When Sc2In in No. 194 (+0.5% (11-20) biaxial strain) is calculated with PBEsol, the density of states within about 0.2 eV of the Fermi level is 1.366 states/eV per atom, the energy relative to the unstrained cell is 0.452 meV/atom and the mean in-plane stress, positive in tension is 0.647 GPa.
We ran PBEsol on BaAu5 in No. 191 and found that its density is 14.46 g/cm³, its mean distance to the nearest neighbour is 2.886 Å, its lattice constant a is 5.742 Å and its mean distance from the Ba site to its 18 nearest neighbours is 3.540 Å. In experiments on BaAu5 (P6/mmm), a = 5.69, c = 4.542 Å (diffraction).
When HfSnSSe3 in No. 156 is calculated with PBE+D3(BJ) (remark: doubtful: the gap is so narrow that the bands may be inverted), the electron effective mass is 0.37 electron masses.
We ran TPSS on NbVSe4 in No. 187 (remark: doubtful: it includes the strain energy of another functional's geometry) and found that its formation energy is -0.79 eV per atom.